Calculated properties

With DFT-PBEsol, we obtain for the (010) facet of VMo$_{4}$ in C2/m, no. 12 (film 4.4 angstroms in thickness) a density of states within about 0.2 eV of the Fermi energy of 1.192 states/eV per atom. With DFT-r2SCAN, we obtain for Ca$_{2}$MgAsSb in Cmc2$_{1}$, no. 36 an E$_{form}$ of -1.17 eV per atom. With DFT-r2SCAN, we obtain for Au$_{\mathrm{Ag}}$ in NbMo$_{5}$PtAg in Pmm2, no. 25 (1 out of 4) an a-axis length of 5.024 Å, a lattice constant b of 5.034 Å, a c-axis lattice parameter of 5.041 Å, a ⟨d$_{NN}$⟩ (dopant site, 12-fold coordination) of 2.828 Å and a per-atom volume change ΔV/V$_{0}$ of 0.076 %. Calculations on O$_{\mathrm{N}}$ (next to 5 Al and 1 Ga) in GaAl$_{2}$N$_{3}$ in P4/nmm, no. 129 (1 out of 24) with MACE-MPA-0+D3(BJ) (machine-learned potential) yield a substitution energy E$_{sub}$ of -2.47 eV. With r2SCAN+rVV10, we obtain for the (010) surface of In3Al2N2P3 in Imm2 (5.8 Å film) an ionization energy of 4.91 eV. Calculations on V substituting for Mn (site 1 of 3) in MnGa in R-3m (1 in 13) with SevenNet-0 (machine-learned potential) yield a substitution energy E$_{sub}$ of -0.60 eV. Calculations on Sr$_{4}$IrPd in C2/c, no. 15 with DFT-PBEsol yield a bulk modulus B of 30 GPa. Calculations on a neutral vacant Ag site in Ba6AgN in No. 148 (32-atom supercell) with DFT-r2SCAN yield a mean outward relaxation of the nearest neighbours around the defect of 0.043 Å and a maximum host-atom displacement of 0.088 Å. With BEEF-vdW, we obtain for H$_{\mathrm{i}}^{0}$ in MgLa$_{2}$Sn$_{8}$ in P4/mmm, no. 123 (33-atom simulation cell) a density of states within about 0.4 eV of the Fermi energy of 0.542 states/eV per atom. With PET-OMAD-S (machine-learned potential), we obtain for V$_{\mathrm{S}}^{0}$ in Cd$_{2}$Zn$_{3}$STe$_{4}$ in Cm, no. 8 (pure-element reservoirs, 40-atom supercell) a defect formation enthalpy ΔH$_{f}$ of 2.35 eV. Calculations on a neutral S vacancy (site 2 of 3) in Ba2ZnS3 in Pnma (48-atom cell) with DFT-r2SCAN yield a mean outward relaxation of the nearest neighbours around the defect of -0.095 Å and a maximum host-atom displacement of 0.116 Å. With rev-vdW-DF2+U, we obtain for HoMn$_{2}$Si$_{2}$ in I4/mmm, no. 139 a density of states within about 0.2 eV of the Fermi energy of 0.523 states/eV per atom, a spin polarization near the Fermi level of -4.83 % and a largest local spin magnetic moment μ$_{spin}$ of 3.932 μ_B. With DFT (LDA), we obtain for V$_{\mathrm{Mg}}^{0}$ (6-fold site) in Ca$_{3}$Mg$_{7}$Zn$_{2}$ in C2/m, no. 12 (pure-element reservoirs, 36-atom supercell) (remark: doubtful: it includes the strain energy of another functional's geometry) a defect formation enthalpy ΔH$_{f}$ of 1.18 eV. With DFT-PBEsol, we obtain for the (001) facet of SrMg$_{2}$Rh in Cmcm, no. 63 (film 4.0 angstroms in thickness) a density of states within about 0.2 eV of the Fermi energy of 0.485 states/eV per atom. Calculations on Ag$_{2}$GeSeTe$_{2}$ in Cm, no. 8 with r2SCAN0 yield a calculated widest band gap in the vicinity of the Fermi level of 1.495 eV and a calculated gap between the highest occupied and lowest unoccupied levels of 1.495 eV. Calculations on V$_{\mathrm{In}}^{0}$ (next to 2 S and 2 Se) in CuIn$_{5}$S$_{4}$Se$_{4}$ in P-42m, no. 111 (pure-element reservoirs, 28-atom supercell) with DFT-HSE06 (remark: doubtful: it includes the strain energy of another functional's geometry) yield a defect formation enthalpy ΔH$_{f}$ of 4.64 eV. Calculations on V$_{\mathrm{Ir}}^{0}$ (next to 2 Ga and 10 Ir) in Ir$_{2}$Ga in P2/m, no. 10 (24-site supercell, μ_Ga at the Ga-rich limit) with DFT-PBEsol yield a defect formation enthalpy ΔH$_{f}$ of 1.50 eV. Calculations on EuFe2P2 in I4/mmm with PBEsol+U+SOC yield a net magnetization of 1.39 Bohr magnetons per atom. Experimentally, it has a net moment of 1.34 μB/atom (roughly, at 2 K, by magnetisation, on a polycrystal). With DFT-HSE06, we obtain for Ba$_{3}$Sr$_{2}$Pt in Immm, no. 71 a calculated VBM–CBM gap of 0.00 eV. With DFT-r2SCAN, we obtain for TaVCo$_{10}$Cu$_{4}$ in Cmmm, no. 65 (remark: doubtful) an E$_{form}$ of 0.07 eV per atom. With DFT-PBEsol, we obtain for Cu substituting for Rh (14-fold site) in Sc2FeRh5B2 in P4/mbm (1 in 20) a substitution energy E$_{sub}$ of 1.31 eV. With DFT (LDA), we obtain for WRhPt in I4mm, no. 107 a density of states within about 0.2 eV of the Fermi energy of 0.746 states/eV per atom and a mean Fermi speed of 5.094 10⁵ m/s. Calculations on the (111) facet of CuSn$_{2}$ in Fm-3m, no. 225 (film 11.1 angstroms in thickness) with DFT (LDA) yield a vacuum work function of 4.36 eV. Calculations on an isolated sheet of Ta$_{2}$W$_{2}$MoS$_{10}$ in Cm, no. 8 (2L) with HISS (remark: doubtful) yield an ionization energy of 6.10 eV.